When Cu2In2S3Se (C2) is calculated with PET-OMat-S (machine-learned potential), the atomic volume is 22.6 A^3/atom. When tetragonal LaRh2Ge2 (I4/mmm) (lattice parameters set to LaNi2Ge2 values) is calculated with DFT (PBEsol), the mean NN distance is 2.568 angstrom and the average of the 4 shortest interatomic distances from the Rh site is 2.415 angstrom. Measurements on InN (F-43m) find a highest zone-centre phonon of 457 cm⁻¹ (film, Raman scattering). When wurtzite InN (P63mc) is calculated with SevenNet-0 (machine-learned potential) (remark: without LO-TO splitting), the maximum zone-center phonon frequency (no LO-TO splitting) is 532 cm⁻¹. When monoclinic CaMgH4 (P21/m) (-0.75% (010) biaxial strain) is calculated with PET-OMat-S (machine-learned potential), the atomic volume is 10.6 A^3/atom. We ran DFT (PBE) on WSi2 (Fm-3m) (remark: doubtful: it includes the strain energy of another functional's geometry) and found that its energy relative to the MoSi2-type phase is 864.7 meV/atom. When a sheet of Pb2SSe is calculated with DFT (PBEsol) (remark: doubtful), the electron affinity is 3.17 eV. We ran PBE+U on Li5CrSi2O8 (C2) and found that its theoretical band gap on the k-point mesh, which may exceed the true gap (0 if below 0.1 eV) is 1.59 eV. We ran rVV10 on AuAlI4 (R-3m) and found that its electronic density of states near the Fermi level (within about 0.2 eV) is 1.016 states/eV per atom. We ran MACE-MPA-0 (machine-learned potential) on Mn2IrPd (C2/m) (+2% biaxial strain in the (001) plane, other dimensions held) and found that its elastic strain energy is 11.04 meV/atom and its mean biaxial stress (tension positive) is 5.794 GPa. When hexagonal BaAgAs (P63/mmc) (lattice parameters set to SrAgAs values) is calculated with DFT (r2SCAN), the theoretical band-gap energy is 0.47 eV. When hexagonal KCaCO3F (P-6m2) (-2% (0001) biaxial strain) is calculated with vdW-DF-cx (remark: doubtful), the orientationally averaged effective hole mass (harmonic average) is 1.323 mₑ. When a sheet of GeSe (in-plane strain: +1.5%, biaxial) is calculated with DFT (PBE), the theoretical minimum direct energy gap is 0.764 eV. When orthorhombic CSi9 (Imm2) is calculated with PET-OMAD-S (machine-learned potential), the lowest optical phonon frequency at Γ (imaginary shown as negative) is 109.0 cm⁻¹. We ran DFT (PBEsol) on karrooite (MgTi2O5) (+2% biaxial (100) strain at constant perpendicular cell length) and found that its elastic strain energy is 9.614 meV/atom and its mean biaxial stress (tension positive) is 6.659 GPa. We ran DFT (r2SCAN) on Al2PAs (R3m) (remark: without LO-TO splitting) and found that its maximum zone-center phonon frequency (no LO-TO splitting) is 421 cm⁻¹. When trigonal Zr2GeSn (P3m1) is calculated with DFT (PBE), the ΔHf is -0.03 eV per atom.